formula	space group	system	method	remark	result	lab value
SnKO3	#99	+1.8% [100]/[001] shear strain	PET-MAD-S 1.6 (machine-learned potential)	-	ΔE vs. the undeformed cell 0.415 meV atom⁻¹; τ_shear 0.460 GPa	-
RuMnP2	#187	P = 3 GPa	DFT (PBEsol)	-	volume per atom 13 Å³/atom	-
TiPt4Si3	#6	-2.4% isotropic strain within the (010) plane	DFT (PBEsol)	-	density of electronic states g(E) within roughly 0.2 eV on either side of the Fermi level 0.392 states/eV per atom; ΔE vs. the undeformed cell 3.720 meV atom⁻¹; ⟨σ∥⟩ (tension positive) -1.552 GPa	-
CsAgO	I4/mmm	-	HSE06@PBE	-	calculated direct gap Eg,dir 2.955 eV	-
Cd3SeTe2	#156	uniaxial ε_[0001] = +2%, ε⊥ = 0	DFT (PBEsol)	doubtful: the gap is so narrow that the bands may be crossed or inverted	calculated E_gap 0.1 eV	-
AlInO3	#155	-	DFT (LDA)	doubtful	hole eff. mass (directional harmonic avg.) 1.673 m_e	-
Zn4MgS5	#160	-1.5% isotropic strain within the (0001) plane	PBE+D3(BJ)	-	CBM effective mass 0.19 m_e	-
CrN	I4/mmm	-2.4% uniaxial strain along [110]	SevenNet-l3i5 (machine-learned potential)	-	ΔE vs. the undeformed cell 0.728 meV atom⁻¹; axial stress under uniaxial loading (tensile positive) -1.460 GPa	-
Pd4RhMn	#62	-	DFT (PBE)	-	largest local magnetic moment (spin contribution) 3.750 μ_B	-
PbMg5	#155	using the Mg5Au cell parameters	DFT (LDA)	-	density of electronic states g(E) within roughly 0.2 eV on either side of the Fermi level 0.401 states/eV per atom	-
PbHgSSe	#156	-	PET-OMAD-S (machine-learned potential)	-	wavenumber of the lowest-lying optical phonon at the Brillouin zone centre (negative if imaginary) 10.25 1/cm	-
NbBGe2	P3m1	on the lattice of VBGe2	DFT (PBEsol)	-	wavenumber of the lowest-lying optical phonon at the Brillouin zone centre (negative if imaginary) 164.3 1/cm	-
Ga4AgAu	#31	-0.8% isotropic strain within the (010) plane	PET-OMAD-S (machine-learned potential)	doubtful: it relaxed to a cell whose proportions differ from the given one's by over 8%	volume per atom 17 Å³/atom	-
Ge2STe	#123	-	DFT (PBEsol)	-	formation enthalpy -0.1 eV/atom	-
BiMgK	#129	-	DFT (r2SCAN)	-	elastic stiffness coefficient c33 33.94 GPa; elastic stiffness coefficient c44 10.58 GPa; Poisson's ratio (Voigt–Reuss–Hill average) 0.234; vL (polycrystal) 3.043 km/s; vt (polycrystal) 1.794 km/s; Debye characteristic temperature from elastic data 183.4 K	Debye temperature = 212 K (single crystal, calorimetric, T^3 term of heat capacity)
Hf2Ge	I4/mcm	+2% biaxial strain in the (001) plane	MACE-MPA-0 (machine-learned potential)	-	volume per atom 20 Å³/atom	-
ZnSn2CdO4	#25	-	DFT (PBEsol)	-	CBM effective mass 0.41 m_e	-
Hf3Nb2N5	R-3m	at 6 GPa	DFT (r2SCAN)	-	relative volume variation -1.902 %	-
PtReSb	#216	-	AM05	without LO-TO splitting	highest Γ-point phonon frequency 160 1/cm	-
B1 barium monoxide	-	-	DFT (PBE)	-	incompressibility 68 GPa	bulk modulus = 66.2 GPa (halite, isothermal)
WMo	Ama2	-	DFT (r2SCAN)	-	density of electronic states g(E) within roughly 0.2 eV on either side of the Fermi level 0.367 states/eV per atom	-
ZrGeSi2O8	#5	-	DFT (PBEsol)	doubtful	hole eff. mass (directional harmonic avg.) 3.421 m_e	-
NbZrPb2O6	#99	-	DFT (r2SCAN)	-	lattice constant a 5.802 Å; c lattice constant 4.225 Å; D_calc 8.109 g/cm³; avg. NN distance rNN 2.090 Å; shortest center-to-vertex distance in the Pb coordination polyhedron 2.546 Å; longest Pb–neighbour distance in the first coordination sphere 2.546 Å	-
potassium tetrafluorocuprate(II)	#12	-	optB88-vdW	-	largest local magnetic moment (spin contribution) 0.695 μ_B	-
NiHfSi4	#38	P = 4 GPa	DFT (PBE)	-	density of electronic states g(E) within roughly 0.2 eV on either side of the Fermi level 0.542 states/eV per atom	-
L12 Pt3Mn	#221	-	vdW-DF-cx	-	magnetization M 1.0 μB/atom	saturation moment per atom = 1.01 μB
Ti2YLuO6	#123	using the LuYAl2O6 cell parameters	DFT (r2SCAN)	-	density of electronic states g(E) within roughly 0.2 eV on either side of the Fermi level 0.316 states/eV per atom	-
Sn4SiGeP8	Pm	-	DFT (r2SCAN)	-	volume per atom 26 Å³/atom	-
NbTaK2O6	#123	+1.5% [100] uniaxial strain	DFT (PBEsol)	-	calculated E_gap 1.6 eV	unstrained KTa0.5Nb0.5O3 (alloy): band gap = 3.6 eV
TiTaO4	Cmmm	-	SevenNet-0 (machine-learned potential)	-	volume per atom 11 Å³/atom	-
GaAlP2	Cm	Cm order with 44% unlike pairs	DFT (r2SCAN)	-	volume per atom 20 Å³/atom	-
Ga4As3Sb	Pmm2	-	DFT (PBEsol)	-	formation enthalpy -0.2 eV/atom	-